Simulation summary

When argyrodite Cu7PS6 (#198) is calculated with r²SCAN, the volume is 15.9 Å³/atom.
In experiments on Mg2Ni (P6222), the volume is 17.17 Å³/atom (diffraction). We ran r²SCAN on hexagonal Mg2Ni and found that its volume is 16.7 Å³/atom.
When In2SnTe (#122) is calculated with HSE06, the theoretical band gap is 0.32 eV.
When a (010)-oriented surface of Y2NiRuO6 (#14) is calculated with r²SCAN, the surface energy is 1.59 J/m2.
We ran DD-r2SCANH with spin-orbit coupling on SbO(PO4) (C2/c) and found that its theoretical band gap is 6.93 eV.
When a (001)-oriented surface of TaNiSi (#62) is calculated with the study of adsorption in HSE06 (starting from r2SCAN's structures), the adsorption energy of H by HSE06 is -1.142 eV.
We ran HSE06+D3 on Cs2TeO4 (Pnma) and found that its magnetic moment is 0.00 μB/atom.
We ran r²SCAN on KGa(SO4)2 (C2/m) and found that its density is 3.13 g/cm³, its energy above competing phases is -38 meV/atom and its cohesive energy is 4.44 eV/atom.
In experiments on BaTi4O9 (Pmmn), the band gap is 3.7 eV. We ran HSE06 on BaTi4O9 (#59) and found that its theoretical band gap is 4.43 eV.
When LiCu2Si (#225) (compare: mixture) is calculated with LDA against the same mixture relaxed again, the energy in LDA above the mixture of its competing phases is -12 meV per atom.
When D0a MoNi3 is calculated with r²SCAN, the magnetic moment is 0.00 μB/atom.
When Zr2AlGe (#11) is calculated with r²SCAN, the formation energy is -0.76 eV/atom.
When SrNiSn2 (#63) is calculated with r²SCAN, the magnetic moment is 0.00 μB/atom.
We ran r²SCAN on Zr5TaSi4 (#127) and found that its density is 6.85 g/cm³, its energy above competing phases is 9 meV/atom, its cohesive energy is 6.40 eV/atom and its states at Fermi level is 0.58 per eV per atom.
We ran the study of adsorption in HSE06 (starting from r2SCAN's structures) on a (131)-oriented surface of Ta3GaN (#63) (remark: on one of two sides that nearly tie) and found that its adsorption energy of OH by HSE06 is -2.168 eV.
We ran r²SCAN on ZrNiGe (P-62m) and found that its theoretical band gap is 0.00 eV.
We ran G0W0 with spin-orbit coupling on orthorhombic LaInO3 (Pnma) and found that its theoretical band gap is 4.69 eV.
We ran r2SCAN+rVV10 on Mg2Pd3Au (Cmmm) and found that its formation energy is -0.59 eV/atom.
When a (116)-oriented surface of Mn3Co4Al (#139) is calculated with r²SCAN, the surface energy is 2.42 J/m2.
We ran r2SCAN+D4 on ZnC4N2H14Cl4 (#14) and found that its bulk modulus is 24 GPa.
We ran PBEsol against the same mixture relaxed again on CaCu9Ga2 (I41/amd) (compare: mixture) and found that its energy in PBEsol above the mixture of its competing phases is 16 meV per atom.
We ran the study of adsorption in BEEF-vdW (on RPBE's structures) on the (110) surface of ThAg8Al4 (I4/mmm) and found that its spread of the adsorption energy of CO over BEEF-vdW's ensemble is 0.15 eV.
We ran r²SCAN on Sr2N (#166) (NSP calculation) and found that its formation energy is -0.68 eV/atom.
When Y6MoO12 (#148) (NSP calculation) is calculated with r²SCAN, the volume is 13.5 Å³/atom.